According to DFT (r2SCAN), Ba2BiH [P4/nmm, No. 129] has a directionally averaged hole effective mass (harmonic mean) of 0.330 m_e, a Voigt–Reuss–Hill shear modulus of 20.57 GPa, a Hill-averaged Young's modulus of 50.19 GPa, a c11 of 56.52 GPa and a c12 of 17.98 GPa.

According to DFT (PBEsol), KLaSn2O6 [I-42m] (+2% biaxial strain in the (001) plane) (remark: doubtful) has a directionally averaged hole effective mass (harmonic mean) of 1.352 m_e.

According to DFT (r2SCAN), Al4BAs3Sb2 [Cm] (remark: doubtful) has a directionally averaged hole effective mass (harmonic mean) of 0.246 m_e.

According to DFT (PBEsol), Tl2S5 (thallium pentasulfide) [C2/m, No. 12] (remark: doubtful: the gap is so narrow that the bands may be inverted) has a directionally averaged hole effective mass (harmonic mean) of 0.293 m_e.

Experimentally, unstrained MoS2 (2H, P63/mmc) has a hole mass of 0.8 m_e (in the basal plane, 20 K, ARPES). At the r²SCAN+D3(BJ) level, rhombohedral molybdenum disulfide (+2.25% shear strain between [11-20] and [0001]) shows a directionally averaged hole effective mass (harmonic mean) of 0.708 m_e, an E_strained − E_unstrained of 0.497 meV atom⁻¹ and a shearing stress of 0.397 GPa.

At the r²SCAN+D3(BJ) level, Y2CBrCl [Cm, No. 8] (Cm order) (remark: doubtful) shows a directionally averaged hole effective mass (harmonic mean) of 1.162 m_e.

At the hybrid DFT (HSE06) level, delafossite CuGaO2 [R-3m] (+3.38% shear strain between [1-100] and [0001]) (remark: doubtful) shows a directionally averaged hole effective mass (harmonic mean) of 2.367 m_e.

According to WC, Ca2AuP [R3m, No. 160] (remark: doubtful) has a directionally averaged hole effective mass (harmonic mean) of 1.156 m_e.

At the DFT (r2SCAN) level, Cd2Pb3O8 [C2/m, No. 12] (remark: doubtful) shows a directionally averaged hole effective mass (harmonic mean) of 2.052 m_e.

At the DFT-LDA level, Ca5S4Se [C2/m, No. 12] shows a directionally averaged hole effective mass (harmonic mean) of 0.494 m_e.

According to r²SCAN+D4, In2SeS [P-6m2, No. 187] has a directionally averaged hole effective mass (harmonic mean) of 0.294 m_e.

At the r²SCAN+D3(BJ) level, C12H16CdN2S8 [C2/m, No. 12] (remark: doubtful) shows a directionally averaged hole effective mass (harmonic mean) of 3.106 m_e.